We ran HSE on tetragonal intermetallic Ti$_2$MnFeRu$_4$ in I4/mmm and found that its average DOS within approximately ±0.2 eV of the Fermi level is 0.351 states/eV per atom, its spin polarization near E$_F$ is 62.12 % and its maximum site-projected spin moment is 3.930 μ_B.
When tetragonal intermetallic MoRu$_2$RhAl$_2$ in P4mm is calculated with PET-OMat-S (machine-learned potential), the lowest optical-branch frequency at the BZ center (negative for an imaginary mode) is 117.3 1/cm.
We ran GGA-PBEsol on rhombohedral potassium niobium sulfide KNbS$_3$ in R$\bar{3}$ and found that its volume is 24.8 Å3/atom.
We ran r²SCAN on orthorhombic ordered In$_{0.25}$Ga$_{0.75}$Sb$_{0.5}$As$_{0.5}$ in Pmm2 and found that its average DOS within approximately ±0.4 eV of the Fermi level is 0.030 states/eV per atom, its highest phonon frequency at q = 0 for the cell used in the calculation is 242.5 1/cm and its ΔE$_{mix}$ vs. Pmm2 InGa$_3$As$_4$ and Pmm2 InGa$_3$Sb$_4$ is 30.30 meV per atom.
We ran MS1 on trigonal cesium lead indium chloride CsPbInCl$_6$ in P312 (ε_[11$\bar{2}$0] = -2.4%, uniaxial) and found that its E(ε) − E(0) is 0.681 meV per atom and its longitudinal stress in uniaxial tension (+) or compression (−) is -0.213 GPa.
We ran PET-OMat-S (machine-learned potential) on cubic intermetallic NbRhPb in F$\bar{4}$3m and found that its lowest optical-branch frequency at the BZ center (negative for an imaginary mode) is 156.6 1/cm.
We ran AM05 on Ti4N5 in I4/m and found that its average DOS within approximately ±0.2 eV of the Fermi level is 0.232 states/eV per atom.
When rhombohedral scandium yttrium aluminum nitride Sc$_2$YAl$_2$N$_5$ in R3m is calculated with GGA-PBEsol, the Hill shear modulus is 140.1 GPa, the Young's modulus (Voigt–Reuss–Hill average) is 344.5 GPa, the elastic tensor component C$_{11}$ is 399.9 GPa, the elastic tensor component C$_{12}$ is 130.5 GPa, the elastic tensor component C$_{13}$ is 94.42 GPa and the elastic tensor component C$_{33}$ is 471.4 GPa.
When CrB-type TaB ((001) plane strained biaxially by +1.6%) is calculated with DFT-LDA, the volume is 11.2 Å3/atom. Experimentally, unstrained TaB (Cmcm) has a volume of 11.21 Å³/atom (diffraction).
We ran r²SCAN on monoclinic francium gold copper telluride FrAu$_2$CuTe$_2$ in C2/m and found that its CBM effective mass is 0.25 m_0.
We ran optB86b-vdW on orthorhombic tungsten vanadium oxide WVO$_4$ in Imm2 (remark: doubtful: it includes the strain energy of another functional's geometry) and found that its ΔE$_f$ is -2.07 eV/atom.
We ran GGA-PBEsol on tetragonal intermetallic Y$_4$AgIn in P4/mmm and found that its lowest optical-branch frequency at the BZ center (negative for an imaginary mode) is 60.54 1/cm, its ab-plane electron-phonon resistivity at 300 K is 75.34 μΩ-cm, its phonon-limited electrical resistivity ρ$_c$ at 300 K is 262.5 μΩ-cm, its electron-phonon mass enhancement parameter λ is 0.489 and its 300 K electron mean free path is 2.327 nm.